{"compound": "BiGaSb2S6", "space_group": "R3m, rhombohedral", "method": "HSE06+D3(BJ)", "calculated smallest valence-to-conduction band gap at the same k-point [eV]": 0.898, "hole conductivity effective mass (directional harmonic mean) [m_0]": 0.497}
{"compound": "orthorhombic indium orthovanadate", "system": "ε_biax = -0.75% in the (100) plane", "method": "HSE", "calculated smallest valence-to-conduction band gap at the same k-point [eV]": 4.706}
{"compound": "SrAl2Te4", "space_group": "I422", "system": "-2.25% biaxial strain in the (001) plane, other dimensions held", "method": "HSE", "calculated smallest valence-to-conduction band gap at the same k-point [eV]": 2.299}
{"compound": "RbC2N2Br", "space_group": "C2/m, monoclinic", "system": "ε_biax = -0.75% in the (001) plane", "method": "DSH", "calculated smallest valence-to-conduction band gap at the same k-point [eV]": 9.494}
{"compound": "HgZn3S4", "space_group": "P3m1, trigonal", "method": "HSE", "calculated smallest valence-to-conduction band gap at the same k-point [eV]": 1.931}
{"compound": "Pb2AlTaO6", "space_group": "Fm-3m", "system": "-3% biaxial strain in the (001) plane", "method": "HSE", "calculated smallest valence-to-conduction band gap at the same k-point [eV]": 3.430, "energy relative to the unstrained structure [meV/atom]": 23.10, "average in-plane stress (tensile positive) [GPa]": -10.56}
{"compound": "Pb4SSe2Te", "space_group": "P4/mmm, tetragonal", "system": "ε_biax = +0.5% in the (001) plane", "method": "HSE", "calculated smallest valence-to-conduction band gap at the same k-point [eV]": 0.602}
{"compound": "Ba2SrMoO6", "space_group": "Fm-3m, cubic", "method": "DD-r²SCANH", "calculated smallest valence-to-conduction band gap at the same k-point [eV]": 4.275}
{"compound": "Al4GeHfO10", "space_group": "Amm2", "system": "at 10 GPa", "method": "HSE", "calculated smallest valence-to-conduction band gap at the same k-point [eV]": 6.249}
{"compound": "GaAl2BN4", "space_group": "I-4, tetragonal", "system": "-3% biaxial (001) strain at constant perpendicular cell length", "method": "AM05", "calculated smallest valence-to-conduction band gap at the same k-point [eV]": 3.108}
{"compound": "calcium pyroniobate (Ca2Nb2O7)", "space_group": "C2/m, monoclinic", "method": "r²SCAN", "calculated smallest valence-to-conduction band gap at the same k-point [eV]": 4.672}
{"compound": "Ag2CdSiS4", "space_group": "Pmn21", "system": "-0.8% biaxial strain in the (010) plane", "method": "HSE", "calculated smallest valence-to-conduction band gap at the same k-point [eV]": 2.230, "energy relative to the unstrained structure [meV/atom]": 0.720, "average in-plane stress (tensile positive) [GPa]": -0.631, "lab value": "unstrained Ag2CdSiS4 (Pmn21): band gap = 2.56 eV (powder, diffuse reflectance)"}
{"compound": "BaHfAs2O8", "space_group": "C2/m, monoclinic", "system": "under 4 GPa pressure", "method": "HSEsol", "calculated smallest valence-to-conduction band gap at the same k-point [eV]": 5.980}
{"compound": "CaBe2N2", "space_group": "I4/mcm, tetragonal", "method": "HSE", "calculated smallest valence-to-conduction band gap at the same k-point [eV]": 3.787}
{"compound": "Ga4Se3S5", "space_group": "P1", "method": "DD-RSH-CAM", "calculated smallest valence-to-conduction band gap at the same k-point [eV]": 2.241}
{"compound": "GeBi2Te4", "space_group": "R-3m, rhombohedral", "system": "uniaxial ε_[0001] = -1.5%, ε⊥ = 0", "method": "HSE", "calculated smallest valence-to-conduction band gap at the same k-point [eV]": 0.942, "lab value": "unstrained GeBi2Te4 (R-3m): band gap = 0.2 eV (0 K)"}
{"compound": "Zn3S2Se", "space_group": "Cmc21, orthorhombic", "method": "HSE", "calculated smallest valence-to-conduction band gap at the same k-point [eV]": 3.106}
{"compound": "Hg2AsI2", "space_group": "P-1, triclinic", "system": "under 8 GPa pressure", "method": "M05", "calculated smallest valence-to-conduction band gap at the same k-point [eV]": 2.763}
{"compound": "CdZn3STe3", "space_group": "R3m, rhombohedral", "method": "GGA-PBEsol", "calculated smallest valence-to-conduction band gap at the same k-point [eV]": 0.820}
{"compound": "ScAl4As5", "space_group": "I-4, tetragonal", "method": "AM05", "calculated smallest valence-to-conduction band gap at the same k-point [eV]": 1.841}
{"compound": "YZnAsO", "space_group": "P4/nmm", "system": "on the lattice of LaZnAsO", "method": "r²SCAN", "calculated smallest valence-to-conduction band gap at the same k-point [eV]": 1.438, "lab value": "unstrained YZnAsO (P4/nmm): band gap = 1.9 eV (optical)"}
{"compound": "zirconium orthogermanate (ZrGeO4)", "space_group": "I41/amd, tetragonal", "system": "ε_biax = +0.5% in the (001) plane", "method": "optPBE-vdW", "calculated smallest valence-to-conduction band gap at the same k-point [eV]": 4.118}
{"compound": "RbNaSe", "space_group": "P4/nmm, tetragonal", "method": "HSE", "calculated smallest valence-to-conduction band gap at the same k-point [eV]": 2.945}
{"compound": "BiScO3", "space_group": "R3c", "method": "DD-RSH-CAM", "calculated smallest valence-to-conduction band gap at the same k-point [eV]": 5.161}
{"compound": "BeZn3Se3Te", "space_group": "Pmm2, orthorhombic", "method": "HSE", "calculated smallest valence-to-conduction band gap at the same k-point [eV]": 2.312}
{"compound": "In2GeBr2I2", "space_group": "C2/m, monoclinic", "system": "lattice fixed to that of In2SnBr2I2", "method": "r²SCAN", "calculated smallest valence-to-conduction band gap at the same k-point [eV]": 1.735}
{"compound": "NaCdCl3", "space_group": "Pm-3m, cubic", "method": "GW (G₀W₀@PBE)", "calculated smallest valence-to-conduction band gap at the same k-point [eV]": 4.897}
{"compound": "BiSbSTe2", "space_group": "Cm, monoclinic", "system": "uniaxial ε_[010] = +2%, ε⊥ = 0", "method": "mBJ", "calculated smallest valence-to-conduction band gap at the same k-point [eV]": 0.693}
{"compound": "orthorhombic beryllium silicon nitride", "space_group": "Pna21, orthorhombic", "method": "BLYP", "calculated smallest valence-to-conduction band gap at the same k-point [eV]": 5.652}
{"compound": "Cs2Cd2SSe2", "space_group": "C2/m", "system": "-2% biaxial strain in the (100) plane", "method": "evGW@r²SCAN", "calculated smallest valence-to-conduction band gap at the same k-point [eV]": 3.024}
{"compound": "scheelite-type lutetium vanadate", "system": "ε_biax = +1% in the (110) plane", "method": "mBEEF", "calculated smallest valence-to-conduction band gap at the same k-point [eV]": 2.854, "lab value": "unstrained LuVO4 (I41/amd): band gap = 3.87 eV (luminescence excitation spectra)"}
{"compound": "ScGa2AlN4", "space_group": "P-4m2, tetragonal", "system": "-3% biaxial (110) strain at constant perpendicular cell length", "method": "HSE", "calculated smallest valence-to-conduction band gap at the same k-point [eV]": 4.064}